Simulation summary

DFT-PBEsol predicts that zinc-blende MgSe has a ν (Hill average) of 0.358, a polycrystalline longitudinal sound velocity of 4.561 km s⁻¹, a polycrystalline transverse sound velocity of 2.147 km s⁻¹ and an elastic-constant Debye temperature TD of 242.4 K.
Measurements on LaB6 (Pm-3m) find a Poisson's ratio of 0.2 and a Debye temperature of 710 K (diffraction, x-ray). DFT-PBEsol predicts that LaB6 in Pm-3m has a ν (Hill average) of 0.203, a polycrystalline longitudinal sound velocity of 8.655 km s⁻¹, a polycrystalline transverse sound velocity of 5.285 km s⁻¹ and an elastic-constant Debye temperature TD of 804.7 K.
Measurements on Be2C (Fm-3m) find a Poisson's ratio of 0.1. DFT-PBE predicts that Be2C in Fm-3m has a ν (Hill average) of 0.087, a polycrystalline longitudinal sound velocity of 14.38 km s⁻¹, a polycrystalline transverse sound velocity of 9.669 km s⁻¹ and an elastic-constant Debye temperature TD of 1662 K.
In experiments on ScN (Fm-3m), the Debye temperature is 721 K. DFT-PBE gives cubic ScN a ν (Hill average) of 0.188, a polycrystalline longitudinal sound velocity of 9.835 km s⁻¹, a polycrystalline transverse sound velocity of 6.094 km s⁻¹ and an elastic-constant Debye temperature TD of 887.6 K.
DFT-PBEsol predicts that NaTaN₂ in R3̄m, No. 166 ((112̄0) in-plane biaxial strain of -2.4%) has a ν (Hill average) of 0.221, a polycrystalline longitudinal sound velocity of 6.186 km s⁻¹, a polycrystalline transverse sound velocity of 3.703 km s⁻¹ and an elastic-constant Debye temperature TD of 543.7 K.
As measured, Mg2Ge (Fm-3m) has a Debye temperature of 488 K. DFT-PBE predicts that antifluorite Mg₂Ge has a ν (Hill average) of 0.175, a polycrystalline longitudinal sound velocity of 5.894 km s⁻¹, a polycrystalline transverse sound velocity of 3.699 km s⁻¹ and an elastic-constant Debye temperature TD of 432.3 K.
In experiments on BAs (F-43m), the Poisson's ratio is 0.22 (cubic), the microindentation hardness is 19 GPa (sphalerite, approximate value) and the Debye temperature is 800 K (zincblende). DFT-PBEsol predicts that zinc-blende BAs has a ν (Hill average) of 0.151, a Vickers hardness (empirical model) of 19.32 GPa, a polycrystalline longitudinal sound velocity of 7.731 km s⁻¹, a polycrystalline transverse sound velocity of 4.955 km s⁻¹ and an elastic-constant Debye temperature TD of 677.9 K.
Measurements on Ti3AlC (Pm-3m) find a Poisson's ratio of 0.25 (powder). DFT-PBEsol gives perovskite Ti₃AlC a ν (Hill average) of 0.227, a polycrystalline longitudinal sound velocity of 8.501 km s⁻¹, a polycrystalline transverse sound velocity of 5.050 km s⁻¹ and an elastic-constant Debye temperature TD of 687.7 K.
Measurements on TiC (Fm-3m) find a Poisson's ratio of 0.182 (rock salt), a longitudinal speed of sound of 10.12 km/s (ceramic, ultrasonic pulse-echo), a transverse speed of sound of 6.1 km/s (ceramic, 96% dense, pulse-echo ultrasonic) and a Debye temperature of 845 K (calorimetric, per gram-atom of alloy, low-temperature heat capacity). DFT-r2SCAN predicts that cubic TiC has a ν (Hill average) of 0.204, a polycrystalline longitudinal sound velocity of 10.32 km s⁻¹, a polycrystalline transverse sound velocity of 6.296 km s⁻¹ and an elastic-constant Debye temperature TD of 955.7 K.
Experiment gives Cr3Si (Pm-3n) a Poisson's ratio of 0.286. Experiment gives Cr3Si (Pm-3n) a Debye temperature of 439 K (film, Bloch-Grüneisen fit with parallel resistor, resistivity fit). DFT-PBEsol predicts that Cr3Si in Pm-3n has a ν (Hill average) of 0.242, a polycrystalline longitudinal sound velocity of 8.466 km s⁻¹, a polycrystalline transverse sound velocity of 4.941 km s⁻¹ and an elastic-constant Debye temperature TD of 731.0 K.
Measurements on NaCl (Fm-3m) find a Poisson's ratio of 0.25 (298 K), a longitudinal speed of sound of 4.547 km/s (rock salt, 300 K, Hill average of measured single-crystal constants, ultrasonic pulse), a transverse speed of sound of 2.605 km/s (rock salt, 295 K, Hill average of measured single-crystal constants, ultrasonic pulse) and a Debye temperature of 308 K (calorimetric, from low-temperature specific heat). DFT (LDA) predicts that rock-salt NaCl in Fm-3m has a ν (Hill average) of 0.267, a polycrystalline longitudinal sound velocity of 4.857 km s⁻¹, a polycrystalline transverse sound velocity of 2.738 km s⁻¹ and an elastic-constant Debye temperature TD of 331.4 K.
rev-vdW-DF2 gives antiperovskite Ti3InC in Pm-3m a ν (Hill average) of 0.252, a polycrystalline longitudinal sound velocity of 6.779 km s⁻¹, a polycrystalline transverse sound velocity of 3.902 km s⁻¹ and an elastic-constant Debye temperature TD of 521.1 K.